{"formula": "monoclinic Ge2BiAsTe5", "sg": "Cm", "xc": "r2SCAN", "E_form [eV/atom]": -0.03}
{"formula": "tetragonal SrWO4", "case": "uniaxial ε_[110] = +1.6%, ε⊥ = 0", "experimental value": "unstrained SrWO4 (scheelite, I41/a): refractive index 1.8765 (single crystal, at 808 nm, in the basal plane, minimum deviation prism)", "xc": "r2SCAN", "wavenumber of the lowest-lying optical phonon at the Brillouin zone centre (negative if imaginary) [cm^-1]": 76.59, "direction-averaged optical dielectric constant": 3.309, "directionally averaged long-wavelength refractive index": 1.819}
{"formula": "orthorhombic Hf2ZrTiO8", "sg": "Imm2", "xc": "DD-RSH-CAM", "computed E_gap [eV]": 5.35}
{"formula": "Na3UO4", "sg": "I4/mmm", "xc": "MACE-MPA-0 (machine-learned potential)", "remark": "without LO-TO splitting", "ω_max(Γ) [cm^-1]": 588}
{"formula": "cubic Sc3Sb", "sg": "Pm-3n", "xc": "r2SCAN+D3(BJ)", "cell volume per atom [A^3/atom]": 22.3}
{"formula": "NiAs-type ScTe", "case": "uniaxial ε_[11-20] = +3%, ε⊥ = 0", "xc": "HSE06", "density of electronic states g(E) within roughly 0.2 eV on either side of the Fermi level [states/eV per atom]": 0.529}
{"formula": "tetragonal W2IrCu", "sg": "I4/mmm", "xc": "TPSS", "density of electronic states g(E) within roughly 0.2 eV on either side of the Fermi level [states/eV per atom]": 1.067, "Fermi-surface average of vF [10⁵ m/s]": 3.264}
{"formula": "trigonal CsLaSe2O8", "sg": "P-3m1", "xc": "PBEsol", "conduction-band effective mass [m₀]": 0.80}
{"formula": "ZrCuSn", "sg": "P-6m2", "xc": "SCAN", "cell volume per atom [A^3/atom]": 18.6}
{"formula": "tetragonal V2CuAl", "sg": "P4/mmm", "xc": "PBEsol", "remark": "without LO-TO splitting", "ω_max(Γ) [cm^-1]": 372}
{"formula": "tetragonal WO3", "sg": "P4/nmm", "case": "ε_biax = -3.6% in the (100) plane, all other strains zero", "xc": "r2SCAN", "max. Γ phonon freq. (computed cell) [cm^-1]": 1148, "E(ε) − E(0) [meV atom⁻¹]": 46.85, "⟨σ∥⟩ (tension positive) [GPa]": -16.73}
{"formula": "orthorhombic BaSi", "sg": "Cmcm", "xc": "LAK", "remark": "doubtful", "Fermi-surface average of vF [10⁵ m/s]": 2.817}
{"formula": "monoclinic SrTaP2O8", "sg": "C2/m", "xc": "PBEsol", "bulk elastic modulus [GPa]": 69}
{"formula": "CdAg2TiS4", "sg": "I-4", "xc": "PBEsol+DMFT", "largest paramagnetic-state d-shell local moment at long times [Bohr magnetons]": 0.000, "maximum short-time (τ = 0) d-shell moment [Bohr magnetons]": 1.477}
{"formula": "cubic Mn2CoAl", "sg": "F-43m", "case": "[110], [001] shear strain component = +3%", "experimental value": "unstrained Mn2CoAl (F-43m): saturation moment per atom 0.4875 μB (polycrystal, 5 K, SQUID)", "xc": "HSE06", "remark": "doubtful: the run may have ended in a false, metastable or unconverged electronic or spin state", "magnetic moment [μB/atom]": 2.12}
{"formula": "hexagonal RbLiSe", "sg": "P-6m2", "xc": "r2SCAN", "conduction-band effective mass [m₀]": 0.31}